DFT results

Compound & Space group & Case & Functional & Remark & Result & observed \\
\hline
CaVO$_3$ & #63 & - & HSE & - & lowest optical phonon frequency at Γ (imaginary shown as negative) 69.26 cm^-1 & - \\
Rh$_2$NiAl & #123 & - & HSE & - & θ$_D$ from the mean sound velocity 485.1 K & - \\
Li$_2$Al$_2$TeSe$_3$ & #5 & - & GGA-PBEsol & - & conduction-band effective mass 0.35 m0 & - \\
Rb$_2$HfCl$_2$I$_4$ & #12 & - & HSE & without LO-TO splitting & ω$_{max}$(Γ) 287 cm^-1 & - \\
ordered Si$_{0.25}$Ge$_{0.75}$ & #160 & +1.5% biaxial strain in the (0001) plane & r²SCAN & - & lattice constant a 4.026 angstrom; unit-cell edge length c 38.66 angstrom; mass density 4.517 g/cm^3; mean nearest-neighbour distance 2.430 angstrom; shortest Ge–X distance (X in the first shell) 2.401 angstrom; maximum first-shell Ge–neighbour separation r$_{max}$ 2.464 angstrom & - \\
AlSi$_3$C$_3$N & #6 & - & r²SCAN & - & ΔE$_f$ -0.64 eV atom⁻¹ & - \\
In$_4$AlP$_4$Sb & #44 & - & HSE & - & atomic volume 26.2 Å³ per atom & - \\
TaNbAsP & Pc & +0.5% biaxial strain in the (010) plane & r²SCAN & - & energy relative to the unstrained structure 1.127 meV per atom; average in-plane stress (σ$_{xx}$ + σ$_{yy}$)/2 (tensile > 0) 2.115 GPa & - \\
Sr$_2$Au$_2$InAg & #1 & - & HISS & - & average DOS within approximately ±0.4 eV of the Fermi level 0.440 states/eV per atom; ΔH$_{mix}$ relative to SrAuAg (C2/m) and SrAuIn (C2/m) 14.48 meV per atom & - \\
Ca$_3$S$_2$Te & #164 & -2.25% biaxial strain in the (0001) plane & HSE & - & calculated electronic band gap 1.78 eV & - \\
CuIn$_4$ & #221 & - & LAK & doubtful: it includes the strain energy of another functional's geometry & ΔE$_f$ 0.14 eV atom⁻¹ & - \\
CoRh$_2$Au & #119 & - & GGA-PBEsol & - & magnetization M 0.68 μ_B/atom & - \\
Mg$_2$AsSbO$_6$ & #148 & - & GGA-PBEsol & without LO-TO splitting & ω$_{max}$(Γ) 614 cm^-1 & - \\
ZrTa$_3$Nb$_4$ & #123 & - & HSE & - & atomic volume 18.5 Å³ per atom & - \\
Mg2NbPd3 & P4/mmm & -1% biaxial strain in the (100) plane & vdW-DF & - & atomic volume 16.6 Å³ per atom & - \\
In$_5$SnSb$_3$Te & #1 & -3.6% uniaxial strain along [010] & PET-OMat-S (machine-learned potential) & - & energy relative to the unstrained structure 6.403 meV per atom; uniaxial stress σ (positive in tension) -1.589 GPa & - \\
MgAg$_2$GeSe$_4$ & #121 & - & evGW@r2SCAN & - & calculated smallest direct gap 1.477 eV & - \\
BaAg$_3$Ga & #107 & - & GGA-PBEsol & - & average DOS within approximately ±0.2 eV of the Fermi level 0.516 states/eV per atom; polarization-averaged intraband plasma energy 3.892 eV; ab-plane unscreened plasma frequency 4.055 eV; Drude plasma energy ħω_p along the c axis 3.543 eV; bulk resistivity × MFP, directional mean 18.45 10⁻¹⁶ Ω m²; basal-plane ρλ 16.61 10⁻¹⁶ Ω m² & - \\
BaLa & #164 & on the lattice of BaSr & GGA-PBEsol & - & calculated electronic band gap 0.00 eV & - \\
BaMgIn$_3$ & #107 & - & r²SCAN & - & intrinsic resistivity at 300 K 35.2 uOhm cm & - \\
ScGa$_2$Al$_2$N$_5$ & #160 & - & HSE & - & calculated smallest direct gap 3.791 eV; hole effective mass m$_h$* harmonically averaged over directions 0.685 m0 & - \\
Ag2ZnGeS4 & Pc & - & HISS & - & calculated electronic band gap 2.95 eV & Ag2ZnGeS4 (tetragonal, I-42m): band gap = 2.5 eV \\
Mn$_2$OSe & #122 & on the lattice of Cd2OSe & GGA-PBEsol & - & highest spin moment of any atom 4.249 Bohr magnetons & - \\
Ba$_3$Sr$_3$S$_2$Se$_4$ & #5 & - & LDA & - & ΔH$_{mix}$ relative to Ba$_3$SSe$_2$ (Immm) and Sr$_3$SSe$_2$ (Immm) 14.70 meV per atom & - \\
hcp titanium & - & +2% uniaxial strain along [0001] & GFN1-xTB (tight binding) & - & atomic volume 18.4 Å³ per atom & unstrained Ti (P63/mmc): volume = 17.64 Å³/atom (diffraction) \\
Zr$_2$InN & #160 & - & LAK & doubtful: it includes the strain energy of another functional's geometry & ΔE$_f$ -1.11 eV atom⁻¹ & - \\
SnSi2Ge2 & Cm & - & LDA & doubtful: it includes the strain energy of another functional's geometry & ΔE$_f$ 0.06 eV atom⁻¹ & - \\
BaCrNiAs$_2$ & #119 & +3.6% biaxial strain in the (100) plane & TASK & doubtful & average DOS within approximately ±0.2 eV of the Fermi level 0.494 states/eV per atom; spin polarization near E$_F$ 97.79 %; highest spin moment of any atom 3.462 Bohr magnetons & - \\
Ba$_2$ZrS$_2$Te$_2$ & #139 & - & GGA-PBEsol & - & ΔE$_f$ -1.77 eV atom⁻¹ & - \\
CsRbNa2S2 & P4mm & - & SOGGA11 & - & atomic volume 35.6 Å³ per atom & - \\
MgCdHg$_4$Te$_6$ & #156 & - & optB88-vdW & doubtful: it includes the strain energy of another functional's geometry & ΔE$_f$ -0.26 eV atom⁻¹ & - \\
BaCd$_2$O$_3$ & #164 & on the lattice of SrCd2O3 & DD-r2SCANH & - & calculated electronic band gap 2.91 eV & - \\